Calculated properties

With r²SCAN+rVV10, we obtain for CuTiS2 (R3m) (remark: the magnetic order is undecided) a largest site-resolved magnetic moment of 0.37 μB, a net magnetization of 0.05 T, a modulus of the electron spin polarization P(EF) of 13 % and an E(lowest non-FM order) − E(FM) of 1 meV per magnetic atom.

With r2SCAN, we obtain for KNi5Cu3 (P3, no. 143) (remark: the magnetic order is undecided) a total magnetic moment per atom of 0.38 Bohr magnetons per atom.

With r²SCAN+rVV10, we obtain for Mn2Rh2S5 (C2/c, no. 15) a total magnetic moment per atom of 0.00 Bohr magnetons per atom.

Calculations on FeAl2O4 (I41/amd) with r²SCAN+U+rVV10 yield a rigidity modulus of 85.3 GPa and an elastic modulus (E) of 225 GPa. As measured, FeAl2O4 (Fd-3m) has a shear modulus of 84.5 GPa (single crystal, MHz ultrasonics).

Calculations on FeAg (P4/mmm) with r2SCAN yield a calculated band gap of 0.00 eV.

Calculations on BiScSe3 (P6_3/mmc, no. 194) with r²SCAN+rVV10 yield a volume per atom of 28.6 Å³ per atom.

Calculations on BiVO4 (Cmce) with r2SCAN yield a volume per atom of 11.8 Å³ per atom. Experiment gives BiVO4 (Pbcn) a volume of 13.44 Å³/atom (diffraction).

Calculations on wurtzite beryllium monoxide (P6_3mc, no. 186) with HSE06 yield a calculated band gap of 9.62 eV. Experiment gives it a band gap of 10.6 eV.